Calculations on MnGe in P213 with DFT-PBE yield a maximum spin magnetic moment on a single atom of 2.168 μ_B. Experimentally, MnGe (P213) has an ordered moment of 1.81 μB (B20, for Mn, neutron powder diffraction). Calculations on EuMnSe2 in Pnma with PBE+U yield a maximum spin magnetic moment on a single atom of 6.720 μ_B. With hybrid DFT (HSE06), we obtain for a freestanding sheet of HfVSe2Te2 (+2% uniaxial strain along the shortest lattice vector) a maximum spin magnetic moment on a single atom of 1.885 μ_B. Calculations on AgCuCr2Se4 in Cm with DFT (LDA) yield a maximum spin magnetic moment on a single atom of 2.841 μ_B. With DFT (r2SCAN), we obtain for Cs2V2Al2O7 in Cm a maximum spin magnetic moment on a single atom of 1.360 μ_B. Calculations on Ni11Zn2O13 in Immm with DFT (r2SCAN) yield a maximum spin magnetic moment on a single atom of 1.650 μ_B. With PBE+U, we obtain for Y2CoO4 in Cmce a maximum spin magnetic moment on a single atom of 2.610 μ_B. Calculations on Mn3Sn in P63/mmc ((0001) biaxial strain, ε = +1%) with DFT-PBE yield a maximum spin magnetic moment on a single atom of 1.836 μ_B. In the lab, unstrained Mn3Sn (P63/mmc) shows an ordered moment of 3 μB (for Mn, by neutron diffraction). With DFT (r2SCAN), we obtain for NaCoBiO4 in P4322 a maximum spin magnetic moment on a single atom of 2.700 μ_B. Calculations on MnZn4 in Im-3m (+2% uniaxial strain along [001]) with LDA (VWN) (remark: not the ground state) yield a maximum spin magnetic moment on a single atom of 2.568 μ_B. With r²SCAN+D3(BJ), we obtain for Ba2NdSbO6 in R-3 (remark: 4f moments left out) a maximum spin magnetic moment on a single atom of 0.000 μ_B. Calculations on SnMnFe3O7 in P63 with DFT (r2SCAN) yield a maximum spin magnetic moment on a single atom of 3.660 μ_B. With PBE+U, we obtain for K3V2F9 in P-62c a maximum spin magnetic moment on a single atom of 1.890 μ_B. With DFT (r2SCAN), we obtain for Zn2VP2O9 in I4cm a maximum spin magnetic moment on a single atom of 1.090 μ_B. In experiments on it, the ordered moment is 0.66 μB (for V, 1.5 K, neutron powder diffraction). With DFT-PBE, we obtain for Rb4CrPtF12 in R-3m a maximum spin magnetic moment on a single atom of 1.607 μ_B. Calculations on Na2Ti2VO7 in P21/m with PBE+U yield a maximum spin magnetic moment on a single atom of 1.040 μ_B. With DFT (r2SCAN), we obtain for LiV5Cu6O12 in C2 a maximum spin magnetic moment on a single atom of 1.940 μ_B. With PBE+U, we obtain for Ba2Eu3Si7 in P-62m a maximum spin magnetic moment on a single atom of 6.720 μ_B. Calculations on Co10Ni12AlC6 in Fm-3m with DFT-PBE yield a maximum spin magnetic moment on a single atom of 1.970 μ_B. Calculations on Gd2SiMoO8 in I-4 with DFT-PBEsol yield a maximum spin magnetic moment on a single atom of 6.787 μ_B. With DFT (r2SCAN), we obtain for K2Mn3Ge5O14 in P-1 a maximum spin magnetic moment on a single atom of 4.500 μ_B. With HSEsol, we obtain for Be3CuO4 in Amm2 a maximum spin magnetic moment on a single atom of 0.728 μ_B. Calculations on Gd4S3Br6 in C2/c with PBE+U yield a maximum spin magnetic moment on a single atom of 6.870 μ_B. With DFT (r2SCAN), we obtain for La2NiO4 in Fmmm a maximum spin magnetic moment on a single atom of 1.505 μ_B. In the lab, La2NiO4 (phase not stated) shows an ordered moment of 1.68 μB (for Ni, neutron diffraction). With DFT-PBEsol, we obtain for InCrV2O8 in C2/m ((001) biaxial strain, ε = -2%) a maximum spin magnetic moment on a single atom of 2.625 μ_B, a strain energy per atom of 6.548 meV per atom and an average in-plane stress (tensile positive) of -3.935 GPa. With DFT-PBE, we obtain for MgV4Ru in I4/mcm a maximum spin magnetic moment on a single atom of 0.000 μ_B. Calculations on SrLaFe3O7 in Cmm2 with DFT (r2SCAN) yield a maximum spin magnetic moment on a single atom of 3.920 μ_B. Calculations on a freestanding sheet of MnBi2Te4 (+0.8% in-plane biaxial strain) with PBE+U yield a maximum spin magnetic moment on a single atom of 4.505 μ_B. With PBE+U, we obtain for MnO2 (manganese(IV) oxide) in I4/m (AFM, alternating (001) planes) a maximum spin magnetic moment on a single atom of 2.927 μ_B. As measured, MnO2 (P42/mnm) has an ordered moment of 2.34 μB (for Mn). With DFT-PBEsol, we obtain for EuMnCoAs2 in I-4m2 (-1.2% uniaxial strain along [110]) a maximum spin magnetic moment on a single atom of 6.669 μ_B, a strain energy per atom of 1.339 meV per atom and a σ_uniaxial (tensile > 0) of -2.115 GPa. With DFT (r2SCAN), we obtain for Cs6Co2O5 in P42/mnm a maximum spin magnetic moment on a single atom of 2.460 μ_B. With HSE03, we obtain for rhombohedral BiFeO3 in R3c (+3% uniaxial strain along [0001], other dimensions held) (remark: not the ground state) a maximum spin magnetic moment on a single atom of 4.214 μ_B. Experiment gives unstrained BiFeO3 (R3c) an ordered moment of 3.8 μB (for Fe, approximate).